Computed values

Q: What does EAM (force field) give for L10 NiFe (space group P4/mmm)?
A: The V/N is 10.3 Å³/atom.
Experiment gives it a volume of 11.49 Å³/atom (diffraction).

Task: estimate the PBEsol result for Ag2Cu2Ni8Sb3Sn (space group I4/mmm).
Answer: V/N 13.5 Å³/atom

Q: What does PBE give for BiF12K2Sb (space group Cmmm)?
A: The mixing enthalpy with respect to P42/mcm KBiF6 and P42/mcm KSbF6 is 0.392 meV/atom.

Q: What does r2SCAN give for cesium rubidium gallium sulfide (CsRb3Ga4S8) (space group C2)?
A: The directionally averaged hole effective mass (harmonic mean) is 1.770 m_0 and the mixing enthalpy with respect to C2/c CsGaS2 and C2/c RbGaS2 is 2.355 meV/atom.

Task: estimate the revTPSS result for a (11-20)-oriented ordered Cd0.5Hg0.5Te surface (space group R3m) (9.4 Å film).
Answer: conduction band minimum below the vacuum level 4.05 eV

Task: estimate the PBEsol result for a 2D form of Al3Ga5S2Se2Te4.
Answer: ΔE_mix vs. isostructural 2D Ga4Te2SeS and 2D Al4Te2SeS -6.217 meV/atom

Task: estimate the SevenNet-l3i5 (machine-learned potential) result for OS3Zr2 (space group Pmc21).
Answer: bulk modulus B 116 GPa

Q: What does PBEsol give for a neutral B interstitial in NbP2 (space group C2/m) (36-atom cell, P-rich)?
A: The formation energy E_f is 1.60 eV.